DFT results

Task: estimate the PBE result for In2B2N3As (Cm) (at 7.5 GPa).
Answer: lattice constant a 12.02 Å, lattice constant b 3.273 Å, lattice constant c 5.503 Å, density 6.237 g/cm³, mean distance to the nearest neighbour 1.738 Å and shortest distance from As to its first shell of neighbours 2.095 Å

Task: estimate the PBE result for ordered Hf0.5Zr0.5O2 (P21/m).
Answer: lattice constant a 6.370 Å, lattice constant b 3.607 Å, lattice constant c 6.373 Å, density 8.112 g/cm³, mean distance to the nearest neighbour 2.069 Å and β of the conventional cell 111.1 °

Task: estimate the r2SCAN result for Cu2ScAlO4 (C2/m) (+0.5% [010] uniaxial strain).
Answer: lattice constant a 11.45 Å, lattice constant b 3.045 Å, lattice constant c 5.295 Å, density 4.785 g/cm³, mean distance to the nearest neighbour 1.881 Å and shortest distance from Cu to its first shell of neighbours 1.844 Å

Q: What does LDA give for Fe2Ni4GeSi (P4/mmm) ((001) plane strained biaxially by +1%)?
A: The lattice constant a is 3.536 Å, the lattice constant c is 6.840 Å, the density is 8.685 g/cm³, the mean distance to the nearest neighbour is 2.445 Å, the shortest distance from Fe to its first shell of neighbours is 2.430 Å and the longest distance from Fe to its first shell of neighbours is 2.500 Å.

Q: What does PBE+U give for Ba2CoIn2O6 (Cm)?
A: The lattice constant a is 5.522 Å, the lattice constant b is 23.56 Å, the lattice constant c is 3.865 Å and the β of the conventional cell is 133.8 °.

Task: estimate the PBEsol result for NbHfO4 (Cmmm) (pressure: 8 GPa).
Answer: lattice constant a 6.706 Å, lattice constant b 6.823 Å, lattice constant c 3.070 Å, density 7.928 g/cm³, mean distance to the nearest neighbour 2.024 Å and mean distance from the Nb site to its 6 nearest neighbours 2.034 Å

Q: What does PBE give for Ga3Ge (Pm-3m)?
A: The lattice constant a is 4.249 Å, the density is 6.098 g/cm³ and the mean distance to the nearest neighbour is 3.005 Å.

Task: estimate the PBE result for AuSbTe2 (R3m).
Answer: lattice constant a 4.232 Å, lattice constant c 21.50 Å, density 8.571 g/cm³, mean distance to the nearest neighbour 2.910 Å, shortest distance from Te to its first shell of neighbours 2.818 Å and longest distance from Te to its first shell of neighbours 3.347 Å

Q: What does r2SCAN give for Sn2SiGe3 (P3m1)?
A: The lattice constant a is 4.186 Å, the lattice constant c is 20.74 Å, the density is 5.100 g/cm³, the mean distance to the nearest neighbour is 2.540 Å, the shortest distance from Sn to its first shell of neighbours is 2.579 Å and the longest distance from Sn to its first shell of neighbours is 2.671 Å.

Q: What does PBEsol give for Sc3InGaN5 (I4mm) (+1% [001] uniaxial strain)?
A: The lattice constant a is 3.154 Å, the lattice constant c is 22.57 Å, the density is 5.762 g/cm³, the mean distance to the nearest neighbour is 2.175 Å, the shortest distance from Sc to its first shell of neighbours is 2.141 Å and the longest distance from Sc to its first shell of neighbours is 2.367 Å.

Task: estimate the LDA result for ordered In0.125Ga0.875N (P3m1).
Answer: lattice constant a 3.194 Å, lattice constant c 20.94 Å, density 6.417 g/cm³ and mean distance to the nearest neighbour 1.939 Å

Q: What does r2SCAN+D3(BJ) give for 3R-gallium selenide ((0001) plane strained biaxially by -2%)?
A: The lattice constant a is 3.679 Å, the density is 5.194 g/cm³, the mean distance to the nearest neighbour is 2.431 Å, the shortest distance from Ga to its first shell of neighbours is 2.426 Å and the longest distance from Ga to its first shell of neighbours is 2.435 Å.
Experiment gives unstrained GaSe (3-layer polytype, R3m) a = 3.755, c = 23.92 Å. Experiment gives unstrained GaSe (hexagonal (lamellar)) a density of 5.01 g/cm³.